Simulation summary

At the r2SCAN+D3(BJ) level, CsNaCdS2 (space group I-4m2) shows a calculated band gap E_g of 2.26 eV.
According to MS0, RaSrMgMoO6 (space group F-43m) has an enthalpy of formation of -2.76 eV per atom.
According to r2SCAN meta-GGA, RaAlInTe4 (space group I222) (+1.2% uniaxial strain along [100]) has a lowest zone-center optical phonon frequency (negative if imaginary) of 25.52 cm^-1.
According to PET-OMat-S (machine-learned potential), tetragonal Rh2CuAl (space group No. 123) has an enthalpy of formation of -0.52 eV per atom.
At the r2SCAN meta-GGA level, cubic antiperovskite Mg3NSb (ε_biax = -0.8% in the (001) plane) shows a theoretical density of 4.286 g/cm3, an average nearest-neighbor distance ⟨d_NN⟩ of 2.337 Å, a d_min(Sb–first shell) of 3.044 Å, a longest Sb–neighbour distance in the first coordination sphere of 3.064 Å and a strain perpendicular to the (001) plane of 0.517 %.
At the optB88-vdW level, monoclinic Cs2BaSn2Te4 (space group No. 12) shows a lowest zone-center optical phonon frequency (negative if imaginary) of 35.10 cm^-1.
According to ωB97X, monoclinic RbCdIrBr4Cl2 (space group No. 5) (ε_biax = +1.2% in the (100) plane) has a calculated minimum vertical band gap of 8.388 eV.
According to GW (G0W0 from HSE06), GaAlBP3 (space group P3m1) (+0.75% biaxial strain in the (0001) plane) has a calculated minimum vertical band gap of 2.168 eV.
According to DFT-LDA, GaB2N2P (space group I-4m2) has an average electron effective mass of 0.40 m₀.
At the SevenNet-0+D3(BJ) (machine-learned potential) level, chalcostibite CuSbS2 (space group No. 62) (remark: without LO-TO splitting) shows a maximum zone-center phonon frequency (no LO-TO splitting) of 330 cm^-1. Experiment gives CuSbS2 (chalcostibite, Pnma) a highest zone-centre phonon of 335 cm⁻¹ (film, Raman).
According to DFT (PBEsol), orthorhombic Sb2S3 (space group No. 43) has a lowest zone-center optical phonon frequency (negative if imaginary) of -66.31 cm^-1.
At the PET-OMAD-S (machine-learned potential) level, trigonal NaLiNb2S4 (space group No. 164) shows a lowest zone-center optical phonon frequency (negative if imaginary) of 54.77 cm^-1.
At the DFT-LDA level, tetragonal V4GaGe (space group No. 123) (ε_biax = +2% in the (001) plane) shows a cell volume per atom of 13.4 A^3/atom.
According to r2SCAN meta-GGA, cubic TaCu2In (space group No. 225) (ε_biax = +1% in the (110) plane) has a theoretical density of 11.39 g/cm3, an average nearest-neighbor distance ⟨d_NN⟩ of 2.696 Å, a d_min(Cu–first shell) of 2.696 Å, a longest Cu–neighbour distance in the first coordination sphere of 2.735 Å and a strain perpendicular to the (110) plane of -0.989 %.
At the DFT (PBEsol) level, rhombohedral In5NP4 (space group No. 160) (uniaxial strain ∥ [0001]: +1.5%) shows a strain energy per atom of 1.835 meV atom⁻¹ and a uniaxial tensile stress (negative in compression) of 1.710 GPa.
According to PET-OMAD-S (machine-learned potential), cubic perovskite KZnF3 has an incompressibility of 77 GPa. In experiments on KZnF3 (Pm-3m), the bulk modulus is 80 GPa (adiabatic).
According to r2SCAN meta-GGA, rhombohedral AlBN2 (space group No. 160) (ε_biax = +1% in the (0001) plane) has a lowest zone-center optical phonon frequency (negative if imaginary) of 316.5 cm^-1.
At the r2SCAN meta-GGA level, tetragonal Ti4NiAg (space group No. 123) shows a DOS within ~0.2 eV of E_F of 0.671 states/eV per atom.
At the GFN1-xTB (tight binding) level, orthorhombic Ti2C (space group No. 60) shows a ΔE (vs. Fd-3m phase) of -1.21 meV atom⁻¹.
According to HSE06 hybrid DFT, wurtzite CdO (uniaxial strain ∥ [1-100]: -1%) has a calculated band gap E_g of 0.86 eV. Experiment gives unstrained CdO (phase not stated) a band gap of 0.84 eV (indirect).
According to DFT-LDA, Ag3Al (space group P63/mmc) has a DOS within ~0.2 eV of E_F of 0.300 states/eV per atom.
At the DFT-LDA level, rhombohedral MgScSe2 (space group No. 166) shows an enthalpy of formation of -1.45 eV per atom.
At the GFN1-xTB (tight binding) level, rhombohedral Sn2Si7C (space group No. 160) (ε_biax = -0.75% in the (0001) plane) shows a cell volume per atom of 21.0 A^3/atom.
At the HISS+SOC level, monoclinic CaLaZnSbO6 (space group No. 8) shows an average electron effective mass of 0.44 m₀.